| Formula | Symmetry | Case | Method | Remark | Result | measured |
|---|---|---|---|---|---|---|
| BeO | P42/mnm | at 2.5 GPa | r2SCAN meta-GGA | - | mean atomic volume 7.1 Å^3/atom | BeO (P42/mnm) at ambient pressure: volume 6.97 Å³/atom (diffraction) |
| niobium diarsenide (NbAs₂) | P6₄22 | - | PET-OMat-S (machine-learned potential) | - | mean atomic volume 17.1 Å^3/atom | NbAs2 (C2/m): volume 18.01 Å³/atom (295 K, diffraction) |
| Pb6SSe5 | C2/m | -1% biaxial strain in the (100) plane | TPSS | - | calculated lowest direct bandgap 0.365 eV | - |
| InN₃Sc₂ | Immm | -1.6% biaxial strain parallel to (010) | r2SCAN meta-GGA | - | cell parameter a 3.186 Å; b lattice parameter 4.625 Å; c-axis lattice parameter 9.489 Å; mass density 5.861 g/cm^3; nearest-neighbor distance averaged over all atoms 2.220 Å; smallest first-neighbour distance of nitrogen 2.195 Å | - |
| AgAuCl₄Zn | I4̄ | - | PBEsol+D3(BJ) | - | average high-frequency dielectric constant 4.018; static refractive index n(0) averaged over directions 2.004 | - |
| BeCdSe2 | Cm | - | r2SCAN meta-GGA | - | mean atomic volume 22.3 Å^3/atom | - |
| CaCuGaY | F4̄3m | - | PET-OMat-S (machine-learned potential) | - | polycrystalline longitudinal elastic wave velocity v_l 4.380 km s⁻¹; polycrystalline transverse sound velocity 2.445 km s⁻¹; Debye temperature from elastic constants 286.6 K | - |
| MgAgAuGeS4 | I-4 | - | SG4 | doubtful: it includes the strain energy of another functional's geometry | enthalpy of mixing ΔH_mix from the I4̄ end members MgAg₂GeS₄ and MgAu₂GeS₄ -0.182 meV per atom | - |
| Y2Ru2Zn | Immm | - | HSEsol | - | DOS near E_F (about ±0.2 eV) 0.440 states/eV per atom | - |
| lithium iodide (LiI) | P3̄m1 | under uniaxial strain of +1% in the [11̄00] direction, other dimensions fixed | rVV10 | without LO-TO splitting | top zone-centre optical mode 285 cm-1 | LiI (Fm-3m): highest zone-centre phonon 144 cm⁻¹ (film, far-infrared transmission) |
| Mg₃Zr₂ | R3̄m | +3% biaxial strain parallel to (0001) | r2SCAN meta-GGA | - | strain component in the direction normal to (0001) -1.000 % | - |
| CGaHfTa | P3̄m1 | +0.5% biaxial strain parallel to (112̄0) | PET-MAD-S 1.6 (machine-learned potential) | without LO-TO splitting | top zone-centre optical mode 600 cm-1 | - |